Calculated properties

Within PBE, MgZnSe2 in #123 ([110], [001] shear strain component = +6.75%) is found to have an energy relative to the unstrained structure of 11.02 meV/atom and a σ_shear of 2.552 GPa. Within PBE, ZrGe3O8 in #21 ((001) in-plane biaxial strain of +0.5%) is found to have a volume per atom of 11.9 Å³ per atom. CrNbCN in #160 was studied in PET-OMat-S (machine-learned potential), where its Voigt–Reuss–Hill shear modulus equals 71.02 GPa, its modulus of elasticity (Hill average) equals 195.0 GPa, its C11 equals 461.8 GPa, its C12 equals 187.7 GPa, its C13 equals 165.5 GPa and its C33 equals 363.2 GPa. SnSiGe2 in #160 was studied in revPBE+SOC, where its ΔE_f equals 0.09 eV/atom. Within PET-MAD-S 1.6 (machine-learned potential), Hf2PtNiGe2 in #115 (+2% (001) biaxial strain, out-of-plane dimension fixed) (remark: without LO-TO splitting) is found to have an ω_max(Γ) of 225 cm⁻¹. Within PET-OMat-S (machine-learned potential), Cd6SSe2Te3 in #156 is found to have a Voigt–Reuss–Hill shear modulus of 14.13 GPa, a modulus of elasticity (Hill average) of 37.90 GPa, a C11 of 61.97 GPa, a C12 of 29.41 GPa, a C13 of 26.52 GPa and a C33 of 68.19 GPa. Hf3ZrC2N2 in #12 was studied in PET-OMat-S (machine-learned potential), where its volume per atom equals 12.2 Å³ per atom. Within SevenNet-l3i5 (machine-learned potential), Ta3Nb2C5 in #8 (uniaxial strain ∥ [001]: +1.5%) is found to have a volume per atom of 11.8 Å³ per atom. Within PBEsol, KEuHfNbO6 in #216 is found to have a length of lattice vector a of 8.086 Å, a density of 7.016 g/cm3 and a mean nearest-neighbor separation of 2.165 Å. SnSi2O6 in C222 (+3% biaxial strain in the (100) plane) was studied in PBE, where its calculated energy band gap equals 2.84 eV. Within PBEsol, AgAlTe2 in #164 ((0001) in-plane biaxial strain of +3%) is found to have a frequency of the lowest Γ-point optical mode (negative values denote imaginary frequencies) of 62.59 cm⁻¹. Within rev-vdW-DF2, Ge2Bi2Te5 in #160 (remark: doubtful: the gap is so narrow that the bands may be inverted) is found to have a m_h* (harmonic average over directions) of 0.335 m₀. Within PBE, W3AlC2 in P63/mmc is found to have a DOS near E_F (about ±0.4 eV) of 0.613 states/eV per atom. Within PBEsol, Hf3Si4Ge7 in #8 is found to have a volume per atom of 18.5 Å³ per atom. As measured, InS (Pnnm) at ambient pressure has a density of 5.18 g/cm³. InS in C2/m (at 1.5 GPa) was studied in PBE+D3(BJ), where its length of lattice vector a equals 11.80 Å, its b lattice parameter equals 3.939 Å, its unit cell dimension c equals 3.939 Å, its density equals 5.655 g/cm3, its mean nearest-neighbor separation equals 2.526 Å and its average distance from the S site to its 3 nearest neighbors equals 2.706 Å. Within PET-OMat-S (machine-learned potential), MgSc4CdAl2 in #166 (-3% (10-10) biaxial strain, out-of-plane dimension fixed) is found to have an energy relative to the unstrained structure of 21.85 meV/atom and a mean in-plane stress (negative in compression) of -6.004 GPa. When unstrained MoS2 (2H, P63/mmc) is measured, the hole mass is 0.8 m_e (in the basal plane, 20 K, ARPES). Within GLLB-SC, rhombohedral MoS2 ([0001], [11-20] shear strain component = +0.75%) is found to have a m_h* (harmonic average over directions) of 0.704 m₀. Within LDA, SbGa2P2As in #44 is found to have a DOS near E_F (about ±0.2 eV) of 0.155 states/eV per atom. Within PBEsol, La2NiO4 in #69 (+2.4% (110) biaxial strain, out-of-plane dimension fixed) is found to have a mean nearest-neighbor separation of 2.153 Å, a shortest Ni–neighbor distance in the first coordination shell of 1.936 Å and a first-shell Ni bond distance (max.) of 1.936 Å. Within PBEsol, InGaN2 in P-4m2 is found to have a C33 of 221.2 GPa, a C44 of 104.5 GPa, an isotropic Poisson ratio (VRH) of 0.301, a hardness (Vickers, empirical estimate) of 11.07 GPa, a longitudinal sound speed in the polycrystalline material of 6.226 km s⁻¹ and a S-wave velocity of the polycrystalline material of 3.322 km s⁻¹. Zn3Fe4O6F6 in #121 was studied in PBE+U, where its maximum local spin moment equals 4.130 μB. Within PBE, CaPb3S2Se2 in R-3m is found to have a ΔE_f of -0.91 eV/atom. Within PW91, Sc2TaAsN4 in #187 (same cell size and shape as Sc2TaSbN4) (remark: doubtful) is found to have a DOS near E_F (about ±0.2 eV) of 0.111 states/eV per atom. HfNbN2 in #187 (same cell size and shape as HfMoN2) was studied in PBE, where its frequency of the lowest Γ-point optical mode (negative values denote imaginary frequencies) equals 141.4 cm⁻¹. Within PBE0@PBE, WTe2 in #160 is found to have a calculated direct gap E_g,dir of 2.301 eV. Within PBEsol, CoNi3GeSi3 in #6 is found to have a volume per atom of 12.0 Å³ per atom. Within optB88-vdW, BiSbS3 in #5 ((001) in-plane biaxial strain of +1%) is found to have an electron effective mass of 0.32 m₀. PbSi2C2Sn in #156 was studied in PW91+SOC, where its DOS near E_F (about ±0.2 eV) equals 0.259 states/eV per atom. Within SevenNet-l3i5+D3(BJ) (machine-learned potential), LiCaGaAs2 in #156 ((0001) in-plane biaxial strain of -3.6%) is found to have an energy relative to the unstrained structure of 16.36 meV/atom and a mean in-plane stress (negative in compression) of -3.791 GPa. KBaFe4As4 in C2/m was studied in MACE-MPA-0 (machine-learned potential) (remark: without LO-TO splitting), where its ω_max(Γ) equals 277 cm⁻¹. Within rVV10, TaReSe3Te in #156 is found to have a ΔE_f of -0.32 eV/atom. Within PET-OMAD-S (machine-learned potential), Ga3PAs2 in #156 (P3m1 ordered phase, 17% dissimilar pairs) is found to have a ΔE_f of -0.33 eV/atom.